Simulation summary

- Mo (space group Im-3m), (110) surface, 15.7 Å film: DFT (r2SCAN) (remark: doubtful: it includes the strain energy of another functional's geometry) E_surf 3.06 J/m^2 [expt.: Mo (bcc, Im-3m): mean surface energy 2.2 J/m²]
- Ta2WMoP4 (space group Amm2), neutral Ta vacancy (site 1 of 2), 24-atom cell: r2SCAN+D3(BJ)-ATM electronic density of states near the Fermi level (within about 0.4 eV) 0.347 states/eV per atom
- yttrium orthotantalate (space group P2_1, #4), F at the O position (FO) (next to 2 Ta), 6.25% F doping: DFT-PBEsol total spin moment per cell 0.940 μ_B, highest spin magnetic moment among all atomic sites 0.212 μ_B
- SiC3 (space group Imm2, #44): GFN1-xTB (tight binding) bulk modulus B0 301 GPa
- NiPdSi2 (space group Pmm2, #25), (110) surface plane, 9.1 Å thick film: DFT (r2SCAN) work function Φ 4.78 eV
- Ga2LiNaTe4 (space group I-4, #82): SevenNet-l3i5 (machine-learned potential) atomic volume 33.2 Å^3/atom
- rock-salt hafnium(III) nitride (space group Fm-3m, #225): DFT (r2SCAN) electronic density of states near the Fermi level (within about 0.4 eV) 0.288 states/eV per atom, G_Hill 171.6 GPa, Young's modulus E in the Hill approximation 430.5 GPa, single-crystal elastic constant C11 639.1 GPa, single-crystal elastic constant C12 119.0 GPa, single-crystal elastic constant C44 129.1 GPa [expt.: shear modulus 202 GPa (cubic), Young's modulus 420 GPa (ceramic, 298 K, stoichiometric, porosity unknown), C11 679 GPa (295 K, neutron scattering), C12 119 GPa (295 K, neutron scattering), C44 150 GPa (295 K, neutron scattering)]
- CoFe, (010) film, about 8 Å thick ({110} on the underlying cubic axes): DFT-PBEsol total magnetic moment per atom 2.25 Bohr magnetons per atom